Computed values

Na4AsBr (#139) by PET-OMAD-S (machine-learned potential) (remark: without LO-TO splitting) => highest zone-center phonon 201 cm⁻¹
Sr2SnZrO6 (#123) by GGA-PBE => density 5.614 g/cm³, mean distance to the nearest neighbour 2.231 Å, lattice constant a 4.156 Å, lattice constant c 8.243 Å, mean distance from the Sn site to its 6 nearest neighbours 2.065 Å
SrZn2Ge2 (#139), +2% biaxial strain in the (001) plane by GGA-PBE => density of states within about 0.2 eV of the Fermi level 0.235 states/eV per atom, energy relative to the unstrained cell 4.429 meV/atom, mean in-plane stress, positive in tension 1.656 GPa
Pb5SnS3Se3 (#8) by SCAN => computed band gap 0.3 eV
NbMoN2 (#174) by GGA-PBEsol => formation energy -0.9 eV per atom
Ti (Fm-3m) by r²SCAN => density of states within about 0.2 eV of the Fermi level 1.565 states/eV per atom, mean Fermi velocity 3.472 10⁵ m/s, energy relative to the hcp structure 70.97 meV/atom
Ga2AlAs3 (P3m1), +0.8% biaxial strain in the (0001) plane by r²SCAN => energy relative to the unstrained cell 1.590 meV/atom, mean in-plane stress, positive in tension 1.348 GPa
InAlS3 (Cm) by optB88-vdW => hole mass (harmonic mean over directions) 0.773 m_e
CoNiTe2 (#164), -1% uniaxial strain along [0001] by SevenNet-l3i5 (machine-learned potential) (remark: without LO-TO splitting) => highest zone-center phonon 215 cm⁻¹
Bi2ScFeO6 (R3) by GGA-PBEsol => magnetic moment 0.5 μB per atom
NaO4I (#216) by PBE+D3 => computed smallest direct gap 1.978 eV
β-Li2TiO3 (C2/c) by rigid-ion Morse (force field) => volume 9 Å³ per atom; vs experiment: volume = 8.86 Å³/atom (diffraction)